{"formula": "omega-phase Ti", "xc": "PBEsol", "electronic DOS in a window of about ±0.2 eV centered on the Fermi energy [states/eV per atom]": 0.992, "average v_F [10⁵ m/s]": 2.334}
{"formula": "GaAl2N3", "sg": "No. 156", "case": "+1% biaxial strain in the (0001) plane", "xc": "PBEsol", "atomic volume [Å^3/atom]": 11.0}
{"formula": "TiAu4Zn3", "sg": "No. 123", "xc": "PET-OMAD-S (machine-learned potential)", "remark": "without LO-TO splitting", "top zone-centre optical mode [cm^-1]": 220}
{"formula": "L12 Ni3Co", "sg": "Pm-3m", "case": "+0.8% biaxial strain in the (001) plane", "xc": "MEAM (force field)", "remark": "without LO-TO splitting", "top zone-centre optical mode [cm^-1]": 316}
{"formula": "ScAgTe2", "sg": "No. 115", "xc": "TPSSh", "calculated smallest direct gap [eV]": 2.552}
{"formula": "PdIr2Si2", "sg": "No. 164", "xc": "PBEsol", "remark": "doubtful: two programs disagree under PBEsol", "stiffness matrix element C33 [GPa]": 253.3}
{"formula": "BeAu2SnS4", "sg": "No. 82", "xc": "AK13", "electron effective mass [m0]": 0.21}
{"formula": "CdZnSi2As4", "sg": "No. 82", "xc": "PET-MAD-S 1.6 (machine-learned potential)", "bulk modulus [GPa]": 66}
{"formula": "Sc3SbTe2", "sg": "No. 71", "xc": "PBEsol", "atomic volume [Å^3/atom]": 24.5}
{"formula": "SnHfO3", "sg": "R3m", "xc": "r2SCAN", "a [Å]": 5.868, "lattice parameter c [Å]": 7.231, "crystallographic density D_x [g/cm³]": 7.975, "mean nearest-neighbour (NN) spacing [Å]": 2.058, "shortest Sn nearest-neighbour distance [Å]": 2.212, "distance from Sn to its farthest first-shell neighbor [Å]": 2.212}
{"formula": "Ti6PdSn", "sg": "No. 200", "xc": "r2SCAN", "enthalpy of formation [eV per atom]": -0.33}
{"formula": "TiS2", "sg": "No. 136", "case": "at 2 GPa", "xc": "PBEsol", "atomic volume [Å^3/atom]": 18.5, "expt.": "TiS2 (C2/m) at ambient pressure: volume = 39.12 Å³/atom (diffraction)"}